Calculated properties

Crystal	Symmetry	Case	Functional	Result	experiment
Lu2BiSbO6	No. 146	-	r2SCAN meta-GGA	volumetric mass density 7.719 g cm⁻³; mean NN distance 2.074 Å; unit-cell edge length a 6.096 Å; average distance d_avg from Bi to the 6 nearest atoms 2.627 Å	-
SrGaP	No. 129	-	GGA-PBEsol	volumetric mass density 4.011 g cm⁻³; mean NN distance 2.508 Å; unit-cell edge length a 4.247 Å; lattice constant c 8.645 Å; average distance from the Ga site to its first coordination shell 2.260 Å	-
NaCaCdP	F-43m	-	HSE06 hybrid DFT	volumetric mass density 3.660 g cm⁻³; mean NN distance 3.122 Å; unit-cell edge length a 7.209 Å; mean bond length between the P site and its 8 nearest neighbours 3.122 Å	-
Li4PoTe	No. 123	-	r2SCAN meta-GGA	volumetric mass density 4.191 g cm⁻³; mean NN distance 2.847 Å; average distance d_avg from Po to the 8 nearest atoms 2.884 Å; average distance d_avg from Te to the 8 nearest atoms 2.840 Å	-
Au5In	No. 189	-	r2SCAN meta-GGA	volumetric mass density 16.87 g cm⁻³; mean NN distance 2.935 Å; unit-cell edge length a 5.092 Å; lattice constant c 4.822 Å; mean bond length between the In site and its 12 nearest neighbours 2.943 Å	-
α-zirconium nitride bromide	-	-	r2SCAN+D3(BJ)	volumetric mass density 4.770 g cm⁻³; mean NN distance 2.346 Å; unit-cell edge length a 3.611 Å; b-axis lattice constant 4.104 Å; lattice constant c 8.699 Å; mean bond length between the Zr site and its 4 nearest neighbours 2.144 Å	a = 3.581, b = 4.116, c = 8.701 Å (diffraction, on the paper's own axes)
Cu2WBr6	No. 148	-	rVV10	volumetric mass density 5.597 g cm⁻³; mean NN distance 2.414 Å; unit-cell edge length a 6.635 Å	-
LaAuZnSb2	No. 156	-	r2SCAN meta-GGA	volumetric mass density 7.684 g cm⁻³; mean NN distance 2.787 Å; unit-cell edge length a 4.607 Å; lattice constant c 7.581 Å; average distance from the Sb site to its first coordination shell 2.961 Å	-
CdCo3Ge2	P6/mmm	-	r2SCAN meta-GGA	volumetric mass density 8.188 g cm⁻³; mean NN distance 2.438 Å; unit-cell edge length a 5.202 Å; lattice constant c 3.759 Å; mean bond length between the Cd site and its 6 nearest neighbours 2.601 Å	-
Sr3Ga2SnGe	No. 44	-	r2SCAN meta-GGA	volumetric mass density 4.819 g cm⁻³; mean NN distance 2.892 Å; unit-cell edge length a 4.342 Å; b-axis lattice constant 4.867 Å; lattice constant c 19.36 Å; mean bond length between the Ga site and its 3 nearest neighbours 2.564 Å	-
Al5P2As3	No. 119	-	r2SCAN meta-GGA	volumetric mass density 3.194 g cm⁻³; mean NN distance 2.418 Å; unit-cell edge length a 3.959 Å; lattice constant c 27.97 Å; mean bond length between the Al site and its 4 nearest neighbours 2.424 Å	-
Ge5SSe2Te2	No. 166	-	r2SCAN meta-GGA	volumetric mass density 5.743 g cm⁻³; mean NN distance 2.841 Å; unit-cell edge length a 4.050 Å; lattice constant c 49.36 Å; mean bond length between the Ge site and its 6 nearest neighbours 2.861 Å	-
MgIn2SnN4	No. 121	-	r2SCAN meta-GGA	volumetric mass density 6.025 g cm⁻³; mean NN distance 2.101 Å; unit-cell edge length a 4.920 Å; lattice constant c 9.764 Å; mean bond length between the In site and its 4 nearest neighbours 2.160 Å	-
TiAlSi	No. 63	-	r2SCAN meta-GGA	volumetric mass density 3.833 g cm⁻³; mean NN distance 2.597 Å; unit-cell edge length a 3.729 Å; b-axis lattice constant 13.14 Å; lattice constant c 3.641 Å; mean bond length between the Al site and its 12 nearest neighbours 2.812 Å	-
InAlPBi	No. 26	-	r2SCAN meta-GGA	volumetric mass density 5.596 g cm⁻³; mean NN distance 2.549 Å; unit-cell edge length a 4.230 Å; b-axis lattice constant 7.502 Å; lattice constant c 7.140 Å; mean bond length between the Bi site and its 4 nearest neighbours 2.791 Å	-
Si4C3Ge	No. 215	under biaxial strain of +1.5% in the (001) plane	r2SCAN meta-GGA	volumetric mass density 3.556 g cm⁻³; mean NN distance 2.006 Å; d_min(Ge–first shell) 2.207 Å; longest Ge bond length in the first coordination shell 2.207 Å; (001) out-of-plane strain -1.036 %	-
NaGeAs	No. 186	-	r2SCAN meta-GGA	volumetric mass density 4.042 g cm⁻³; mean NN distance 2.697 Å; unit-cell edge length a 3.782 Å; lattice constant c 11.31 Å; mean bond length between the As site and its 3 nearest neighbours 2.508 Å	-
CsRbCdSnCl6	No. 146	-	r2SCAN meta-GGA	volumetric mass density 3.534 g cm⁻³; mean NN distance 2.814 Å; unit-cell edge length a 7.655 Å; lattice constant c 18.39 Å; mean bond length between the Cs site and its 6 nearest neighbours 3.663 Å	-
YTaO4 (yttrium tantalate)	No. 36	-	HSE06 hybrid DFT	volumetric mass density 7.015 g cm⁻³; mean NN distance 1.993 Å; unit-cell edge length a 3.837 Å; b-axis lattice constant 15.24 Å; lattice constant c 5.404 Å; mean bond length between the Y site and its 9 nearest neighbours 2.587 Å	YTaO4 (phase not stated): density 7.5 g/cm³ (Nb-activated phosphor)
MgHfIr2	No. 225	-	r2SCAN meta-GGA	volumetric mass density 15.31 g cm⁻³; mean NN distance 2.745 Å; unit-cell edge length a 6.339 Å; mean bond length between the Hf site and its 8 nearest neighbours 2.745 Å	-
MgZrIrIn	No. 216	uniaxially strained by +1.5% along [110]	r2SCAN meta-GGA	volumetric mass density 9.723 g cm⁻³; mean NN distance 2.848 Å; d_min(Ir–first shell) 2.846 Å; longest Ir bond length in the first coordination shell 2.879 Å; mean transverse normal strain -0.465 %	-
BaCuAgSnS3Se	No. 1	-	HSE06 hybrid DFT	volumetric mass density 4.854 g cm⁻³; mean NN distance 2.472 Å; unit-cell edge length a 6.374 Å; b-axis lattice constant 6.470 Å; lattice constant c 6.500 Å; average distance d_avg from Ag to the 5 nearest atoms 2.852 Å	-
BeZn2O3	No. 36	-	r2SCAN meta-GGA	volumetric mass density 5.283 g cm⁻³; mean NN distance 1.758 Å; unit-cell edge length a 9.183 Å; b-axis lattice constant 5.293 Å; lattice constant c 4.857 Å; average distance d_avg from Be to the 4 nearest atoms 1.658 Å	-
La4Ga4SeS	No. 12	-	r2SCAN meta-GGA	volumetric mass density 6.201 g cm⁻³; mean NN distance 2.825 Å; unit-cell edge length a 16.19 Å; b-axis lattice constant 4.273 Å; lattice constant c 7.404 Å; interaxial angle β in the conventional cell 98.73 °	-
Hf3ZnCd2Ga6	C2/m	-	r2SCAN meta-GGA	volumetric mass density 9.918 g cm⁻³; mean NN distance 2.847 Å; unit-cell edge length a 9.925 Å; b-axis lattice constant 5.906 Å; lattice constant c 7.113 Å; interaxial angle β in the conventional cell 92.48 °	-
W5Ta4	C2/m	-	r2SCAN meta-GGA	volumetric mass density 18.15 g cm⁻³; mean NN distance 2.757 Å; unit-cell edge length a 10.23 Å; b-axis lattice constant 3.211 Å; lattice constant c 9.690 Å; interaxial angle β in the conventional cell 109.2 °	-
CuMg3Zn2	No. 38	-	r2SCAN meta-GGA	volumetric mass density 4.225 g cm⁻³; mean NN distance 2.630 Å; unit-cell edge length a 4.348 Å; b-axis lattice constant 8.361 Å; lattice constant c 5.779 Å; mean bond length between the Cu site and its 12 nearest neighbours 2.905 Å	-
Ga2B2AsSb3	No. 160	-	r2SCAN meta-GGA	volumetric mass density 5.713 g cm⁻³; mean NN distance 2.306 Å; unit-cell edge length a 3.932 Å; lattice constant c 39.16 Å; mean bond length between the B site and its 4 nearest neighbours 2.333 Å	-
La6SnPbO4	No. 65	-	r2SCAN meta-GGA	volumetric mass density 7.098 g cm⁻³; mean NN distance 2.608 Å; unit-cell edge length a 6.833 Å; b-axis lattice constant 12.26 Å; lattice constant c 6.834 Å; average distance d_avg from Sn to the 22 nearest atoms 3.899 Å	-
Hg4S2SeTe	R3m	-	r2SCAN meta-GGA	volumetric mass density 7.642 g cm⁻³; mean NN distance 2.623 Å; unit-cell edge length a 4.347 Å; lattice constant c 42.75 Å; mean bond length between the Hg site and its 4 nearest neighbours 2.669 Å	-
CoCuAl2	No. 67	-	r2SCAN meta-GGA	volumetric mass density 6.034 g cm⁻³; mean NN distance 2.480 Å; unit-cell edge length a 4.970 Å; b-axis lattice constant 7.830 Å; lattice constant c 4.992 Å; mean bond length between the Co site and its 14 nearest neighbours 2.677 Å	-
YHgNS	No. 166	-	r2SCAN+D3(BJ)	volumetric mass density 7.059 g cm⁻³; mean NN distance 2.494 Å; unit-cell edge length a 3.821 Å; lattice constant c 37.46 Å	-